ordered Na0.5Li0.5NbSe3 [R3] | DFT-PBE | effective mass of electrons 0.50 m₀
HfTiSSe3 [P3m1], at 3 GPa | rev-vdW-DF2 | a-axis lattice constant 3.551 Å | c-axis lattice parameter 11.50 Å | density 6.551 g/cc | mean NN distance 2.554 Å
Ruddlesden–Popper Sr3V2O7, uniaxially strained by -2% along [001] | DFT-PBEsol | mean strain normal to the load axis 0.530 %
LaYBr3Cl3 [P-6], (0001) in-plane biaxial strain of +0.75% | DFT-PBE | volume 28 Å³ per atom
In4SbBi3 [I4mm] | DFT-PBE | ΔE relative to the Pmma ordered structure (25% unlike pairs) 1.476 meV/atom
CaTiO3 [R-3] | HSEsol | computed lowest direct band-gap energy E_dir 5.305 eV [expt.: CaTiO3 (orthorhombic perovskite, Pnma): smallest direct gap 3.5 eV (Gamma-Gamma, approximate)]
ordered MgS0.4Se0.4Te0.2 [I-4m2] | PBE+D3(BJ) | direction-averaged hole mass mh (harmonic mean) 0.641 m₀
WAs2O7 [P2_1/c], ε_biax = +2.4% in the (010) plane, all other strains zero | DFT (LDA) (remark: doubtful) | direction-averaged hole mass mh (harmonic mean) 2.221 m₀
sodalite-type Cd4Al6O12S | AM05 | effective mass of electrons 0.36 m₀
lithium niobate-type ZnGeO3, (10-10) in-plane biaxial strain of +2% | GW (G0W0 from PBE) | computed lowest direct band-gap energy E_dir 2.543 eV
ZrWN2 [P-6], -3% biaxial strain in the (0001) plane | DFT-PBE | volume 11 Å³ per atom
cubic CdTe | DFT-r2SCAN | volume 35 Å³ per atom [expt.: volume 34.01 Å³/atom (diffraction)]
hcp Cd [P6_3/mmc], 2 GPa | DFT-PBEsol (remark: without LO-TO splitting) | highest Γ-point phonon frequency 118 1/cm
PbMgSe2 (lead magnesium selenide) [R3m] | HSE06@PBE | computed E_gap 2.0 eV
rock-salt BaTe [Fm-3m] | PET-OMat-S (machine-learned potential) | GH 16.00 GPa | VRH-averaged elastic modulus E 40.33 GPa | elastic constant C11 65.51 GPa | elastic constant C12 9.31 GPa | elastic constant C44 10.77 GPa | ν_VRH 0.260
MoSeTe, atomically thin sheet | DFT-r2SCAN | heat of formation -0.5 eV/atom
SnSi5C6 [P3m1], uniaxially strained by +2% along [0001] | DFT-PBE | mean strain normal to the load axis -0.191 %
TiO2(B), 4 GPa | PET-OMat-S (machine-learned potential) | volume 12 Å³ per atom [expt.: TiO2 (P42/mnm) at ambient pressure: volume 10.41 Å³/atom (diffraction)]
CdBeSeTe [P3m1] | DFT-PBE | heat of formation -0.5 eV/atom
La4Ti3O12 (lanthanum titanium oxide) [R-3], (0001) in-plane biaxial strain of -0.75% | DFT-PBEsol | volume 12 Å³ per atom [expt.: unstrained La4Ti3O12 (R-3): volume 12.33 Å³/atom (diffraction)]
CaGeS2 [R-3m] | rSCAN | computed E_gap 1.9 eV
LiCoF4 (lithium cobalt fluoride) [I4_1/amd] | PBE0 | magnetic moment per atom 0.7 μB/atom
cubic GaP | HSE06+D3(BJ) | computed E_gap 2.3 eV [expt.: band gap 2.26 eV (approximate)]
B4PAs2Sb [R3m] | DFT-r2SCAN (remark: doubtful: it includes the strain energy of another functional's geometry) | heat of formation 0.0 eV/atom